Computed values

| crystal | space group | system | theory | remark | top zone-centre optical mode [cm^-1] | measured |
|---|---|---|---|---|---|---|
| VB | Fm-3m | - | PET-OMAD-S (machine-learned potential) | without LO-TO splitting | 640 | - |
| ordered InP0.5As0.5 | P-4m2, no. 115 | - | LDA | without LO-TO splitting | 307 | - |
| sodium lutetium sulfide | R-3m, no. 166 | +1.2% shear strain between [1-100] and [11-20] | PBEsol+D3 | without LO-TO splitting | 293 | - |
| 2H-indium arsenide | - | - | PET-OMat-S+D3(BJ) (machine-learned potential) | without LO-TO splitting | 209 | InAs (P63mc): highest zone-centre phonon 217.2 cm⁻¹ (nanostructure, 78 K, Raman scattering) |
| nickeline (nickel arsenide) | P63/mmc, no. 194 | -2.4% biaxial strain in the (0001) plane, other dimensions held | SevenNet-0 (machine-learned potential) | without LO-TO splitting | 210 | - |
| SiC7 | P-43m | - | PET-OMat-S (machine-learned potential) | without LO-TO splitting | 1195 | - |
| 4H-germanium carbide | P63mc, no. 186 | - | PET-OMAD-S (machine-learned potential) | without LO-TO splitting | 762 | - |
| hcp copper | - | - | revPBE | without LO-TO splitting | 251 | - |
| rocksalt thallium(I) chloride | Fm-3m, no. 225 | on the lattice of KCl | MACE-MPA-0 (machine-learned potential) | without LO-TO splitting | 74 | unstrained TlCl (Pm-3m): zone-centre TO phonon 63 cm⁻¹ (infrared reflectivity oscillator fit) |
| ordered Hg0.5Zn0.5 | P4/mmm, no. 123 | - | PBE | without LO-TO splitting | 87 | - |
| FeB-type titanium monosilicide | - | +1% uniaxial strain along [001] | r2SCAN | without LO-TO splitting | 462 | - |
| ordered CdSe0.25Te0.75 | P3m1, no. 156 | - | PBEsol | without LO-TO splitting | 183 | - |